DFT results

With r²SCAN+D3(BJ)-ATM+SOC, we obtain for orthorhombic YAgSe$_{2}$ in #19 a volume of 24.5 Å³/atom.
Calculations on rock-salt PbSe in Fm-3m (-0.5% biaxial strain in the (110) plane) with vdW-DF-cx yield a volume of 29.2 Å³/atom. In experiments on unstrained PbSe (Fm-3m), the volume is 28.67 Å³/atom (298 K, diffraction).
Calculations on tetragonal ZrIr$_{5}$P in #123 with WC yield a density of states within about 0.2 eV of the Fermi level of 0.498 states/eV per atom.
Calculations on trigonal SrMgAg$_{2}$Si$_{2}$ in #164 with PET-OMat-S (machine-learned potential) yield a volume of 21.1 Å³/atom.
With HSEsol, we obtain for tetragonal TiZrSb in #139 a density of states within about 0.4 eV of the Fermi level of 0.607 states/eV per atom.
Calculations on MgCd3S2Se2 in R3m with PET-OMAD-S (machine-learned potential) yield an elastic constant C44 of 13.26 GPa, a Poisson's ratio (Hill average) of 0.370, a longitudinal speed of sound in a polycrystal of 3.987 km/s, a transverse speed of sound in a polycrystal of 1.812 km/s and an elastic Debye temperature of 205.7 K.
Calculations on monoclinic Hf$_{3}$Ti$_{6}$CN$_{2}$ in #12 with DFT-r2SCAN yield a density of states within about 0.4 eV of the Fermi level of 0.593 states/eV per atom and a highest zone-centre vibration of the computed cell of 664.5 cm⁻¹.
With TASK, we obtain for cubic spinel Ge$_{2}$SiN$_{4}$ a computed smallest direct gap of 2.855 eV.